We ran PBE on TiVO4 (I-4m2) and found that its crystal density is 3.970 g/cc, its average nearest-neighbor distance is 1.929 Å, its unit cell dimension a is 3.772 Å, its c is 9.575 Å and its mean distance between the vanadium site and the 6 closest atoms is 1.932 Å.
When Lu2RhCoC2 (Pmmm) is calculated with PBEsol, the DOS near EF (about ±0.2 eV) is 0.528 states/eV per atom.
We ran HSE06@PBE on rhombohedral BaCs4Br6 (R-3c, no. 167) (+2.4% [11-20] uniaxial strain) and found that its calculated bandgap is 5.34 eV.
When rhombohedral Al2S3 (R-3c, no. 167) is calculated with LDA, the average volume per atom is 16.9 A^3/atom.
When orthorhombic B5P2As2Sb (Imm2, no. 44) is calculated with PBEsol, the lowest q = 0 optical phonon frequency ν_opt (minus sign if imaginary) is 110.1 cm-1.
When Ni3Fe (R-3m) is calculated with r²SCAN (remark: doubtful: it includes the strain energy of another functional's geometry), the formation energy from the elements is 0.00 eV/atom.
When hexagonal Mg3YSi2 (P6/mmm, no. 191) (pressurized to 0.5 GPa) is calculated with PBEsol, the DOS near EF (about ±0.2 eV) is 0.457 states/eV per atom.
When tetragonal TiCaO3 (P4mm, no. 99) is calculated with LDA (remark: without LO-TO splitting), the highest Γ-point phonon frequency is 664 cm-1.
When tetragonal Nb2O5 (I4/mmm, no. 139) is calculated with optB88-vdW, the calculated bandgap is 1.07 eV. In the lab, Nb2O5 (Pbam) shows a band gap of 3.35 eV (powder, diffuse reflectance).
We ran r²SCAN on monoclinic Cd4Pt3 (C2/m, no. 12) ((001) in-plane biaxial strain of -1.5%) and found that its total DOS at the Fermi energy is 0.374 states/eV per atom, its strain energy is 2.700 meV/atom and its average in-plane stress (σxx + σyy)/2 (tensile > 0) is -1.399 GPa.
We ran PBEsol on tetragonal WHf (P4/mmm, no. 123) and found that its average volume per atom is 18.2 A^3/atom.
We ran SCAN on monoclinic Ti2WSe6 (C2/m, no. 12) and found that its DOS near EF (about ±0.2 eV) is 0.506 states/eV per atom.
We ran PBE+D3 on hexagonal SnSSe (P6_3mc, no. 186) (+1.5% (0001) biaxial strain, out-of-plane dimension fixed) and found that its lowest q = 0 optical phonon frequency ν_opt (minus sign if imaginary) is 22.35 cm-1.
When orthorhombic VZrNbN3 (Fmm2, no. 42) is calculated with MACE-MPA-0 (machine-learned potential), the formation energy from the elements is -1.22 eV/atom.
When Sr2SnPbO6 (Fm-3m) is calculated with MACE-MPA-0+D3(BJ) (machine-learned potential), the polycrystalline longitudinal sound velocity is 5.756 km/s, the transverse sound velocity vt of the polycrystalline aggregate is 3.156 km/s and the ΘD (elastic) is 428.9 K.
When vacancy-ordered double perovskite TiRb2Cl6 is calculated with SevenNet-0 (machine-learned potential), the formation energy from the elements is -1.90 eV/atom. When it is measured, the formation enthalpy is -1767 kJ/mol.
When trigonal Ga4TeSe2S (P3m1, no. 156) (-4.5% (0001) biaxial strain, out-of-plane dimension fixed) is calculated with PBE+D3(BJ) (remark: doubtful: the gap is so narrow that the bands may be crossed or inverted), the calculated direct band gap is 0.556 eV.
When orthorhombic GeSi3 (Pmn2_1, no. 31) ((001) in-plane biaxial strain of -0.75%) is calculated with MACE-MPA-0 (machine-learned potential) (remark: without LO-TO splitting), the highest Γ-point phonon frequency is 413 cm-1. As measured, Si0.75Ge0.25 (diamond-type random alloy, Fd-3m) has a highest zone-centre phonon of 502 cm⁻¹ (film, 300 K, Raman scattering).
When wurtzite AlSb ((11-20) in-plane biaxial strain of +1%) is calculated with WC, the strain energy is 2.010 meV/atom and the average in-plane stress (σxx + σyy)/2 (tensile > 0) is 1.072 GPa.
We ran PBEsol on trigonal Cd3Mg3SeTe5 (P3m1, no. 156) (+3.6% (10-10) biaxial strain, out-of-plane dimension fixed) and found that its electron effective mass is 0.10 m_0.
We ran PBE on Li2TaNbO6 (R-3) and found that its average volume per atom is 10.8 A^3/atom.
When rhombohedral RhMo (R-3m, no. 166) ((0001) in-plane biaxial strain of -1%) is calculated with PBEsol, the average volume per atom is 14.1 A^3/atom.
When a 2D slab of PbSn3O4 (+1.6% in-plane uniaxial strain perpendicular to the shortest lattice vector, other dimensions fixed) is calculated with HSE06@PBE (remark: doubtful), the EA is 2.48 eV.
When monoclinic NiCoF4 (P2_1/c, no. 14) (-0.75% [010] uniaxial strain) is calculated with PBEsol, the max. atomic spin moment ms is 2.603 Bohr magnetons, the strain energy is 0.134 meV/atom and the stress along the uniaxial loading direction (positive for tension) is -0.332 GPa.